Calculated properties

We ran PET-OMat-S (machine-learned potential) on Ti2WNiSi4 [No. 6] and found that its atomic volume is 14.3 A^3/atom.

We ran GGA-PBE on 2H-LiNbS2 [P63/mmc] and found that its atomic volume is 15.9 A^3/atom. In experiments on it, the volume is 15.49 Å³/atom (diffraction).